{"formula": "Sc₂CoGe₂", "sg": "C2/m, no. 12", "xc": "r2SCAN", "maximum atomic magnetic moment μ_max [μB]": 0.98, "spontaneous magnetization [T]": 0.00, "absolute spin polarisation at the Fermi level [%]": 0.00, "lowest energy among non-FM spin configurations, referenced to FM [meV per magnetic atom]": -7}
{"formula": "Zn₃CoFe₈O₁₆", "sg": "R3m, no. 160", "xc": "r2SCAN+U", "maximum atomic magnetic moment μ_max [μB]": 4.00, "spontaneous magnetization [T]": 0.00, "lowest energy among non-FM spin configurations, referenced to FM [meV per magnetic atom]": -74}
{"formula": "VTe", "sg": "P4/nmm", "xc": "r2SCAN+rVV10", "maximum atomic magnetic moment μ_max [μB]": 1.74, "spontaneous magnetization [T]": 0.00, "lowest energy among non-FM spin configurations, referenced to FM [meV per magnetic atom]": -114}
{"formula": "Zr4Cu3", "sg": "I4/mmm", "xc": "r2SCAN", "remark": "the magnetic order is undecided", "maximum atomic magnetic moment μ_max [μB]": 0.40, "spontaneous magnetization [T]": 0.00, "absolute spin polarisation at the Fermi level [%]": 0.00, "lowest energy among non-FM spin configurations, referenced to FM [meV per magnetic atom]": -4}
{"formula": "Lu₁₇Al₆TaO₃₆", "sg": "P1, no. 1", "xc": "r2SCAN", "remark": "the magnetic order is undecided", "maximum atomic magnetic moment μ_max [μB]": 0.74, "spontaneous magnetization [T]": 0.03, "lowest energy among non-FM spin configurations, referenced to FM [meV per magnetic atom]": 0.0}
{"formula": "Y₇Ag₃", "sg": "P6₃mc, no. 186", "xc": "r2SCAN", "maximum atomic magnetic moment μ_max [μB]": 0.25, "spontaneous magnetization [T]": 0.09, "absolute spin polarisation at the Fermi level [%]": 19}
{"formula": "Mn6AgGeN2", "sg": "P4/mmm", "xc": "r2SCAN", "maximum atomic magnetic moment μ_max [μB]": 3.33, "spontaneous magnetization [T]": 0.00, "absolute spin polarisation at the Fermi level [%]": 13}
{"formula": "Cd31FeO16Te16", "sg": "C2", "xc": "r2SCAN", "remark": "the magnetic order is undecided", "maximum atomic magnetic moment μ_max [μB]": 3.18, "spontaneous magnetization [T]": 0.03, "lowest energy among non-FM spin configurations, referenced to FM [meV per magnetic atom]": 0.0}
{"formula": "MnNi₄", "sg": "Cmmm, no. 65", "xc": "r2SCAN+rVV10", "maximum atomic magnetic moment μ_max [μB]": 3.51, "spontaneous magnetization [T]": 1.34, "absolute spin polarisation at the Fermi level [%]": 44, "lowest energy among non-FM spin configurations, referenced to FM [meV per magnetic atom]": 32, "expt.": "Ni0.8Mn0.2 (alloy): ordered moment = 0.98 μB (for Mn, 96 K, in 20 kOe field, neutron diffuse scattering), saturation moment per atom = 0.43 μB (96 K, at elevated temperature, not extrapolated to 0 K, magnetization)"}
{"formula": "Sc₅Sn", "sg": "Cmmm, no. 65", "xc": "r2SCAN", "remark": "the magnetic order is undecided", "maximum atomic magnetic moment μ_max [μB]": 0.59, "spontaneous magnetization [T]": 0.23, "absolute spin polarisation at the Fermi level [%]": 35, "lowest energy among non-FM spin configurations, referenced to FM [meV per magnetic atom]": 1}
{"formula": "DyMnAl", "sg": "Imma, no. 74", "xc": "r2SCAN", "remark": "4f moments left out", "maximum atomic magnetic moment μ_max [μB]": 3.78, "spontaneous magnetization [T]": 0.00, "absolute spin polarisation at the Fermi level [%]": 0.00, "lowest energy among non-FM spin configurations, referenced to FM [meV per magnetic atom]": -61}
{"formula": "Mn₂FeGeN", "sg": "P4/mmm, no. 123", "xc": "r2SCAN", "maximum atomic magnetic moment μ_max [μB]": 3.11, "spontaneous magnetization [T]": 0.51, "absolute spin polarisation at the Fermi level [%]": 6, "lowest energy among non-FM spin configurations, referenced to FM [meV per magnetic atom]": -142}
{"formula": "Yb2MgS4", "sg": "Fd-3m", "xc": "r2SCAN+rVV10", "remark": "the magnetic order is undecided", "maximum atomic magnetic moment μ_max [μB]": 0.76, "spontaneous magnetization [T]": 0.00}
{"formula": "zircon-type HoCrO₄", "xc": "r2SCAN+U", "remark": "4f moments left out", "maximum atomic magnetic moment μ_max [μB]": 0.80, "spontaneous magnetization [T]": 0.15, "lowest energy among non-FM spin configurations, referenced to FM [meV per magnetic atom]": 5}
{"formula": "Ba7Ca2Mn3V2O20", "sg": "R-3m", "xc": "r2SCAN+U", "maximum atomic magnetic moment μ_max [μB]": 2.56, "spontaneous magnetization [T]": 0.00, "lowest energy among non-FM spin configurations, referenced to FM [meV per magnetic atom]": -18}
{"formula": "Ru2FeSn", "sg": "Fm-3m", "xc": "r2SCAN", "maximum atomic magnetic moment μ_max [μB]": 3.35, "spontaneous magnetization [T]": 0.86, "absolute spin polarisation at the Fermi level [%]": 8, "lowest energy among non-FM spin configurations, referenced to FM [meV per magnetic atom]": 133, "expt.": "ordered moment = 3.16 μB (for Fe, 15 K, neutron powder diffraction), saturation moment per atom = 0.825 μB (Heusler, 77 K, in a field of 7 kOe)"}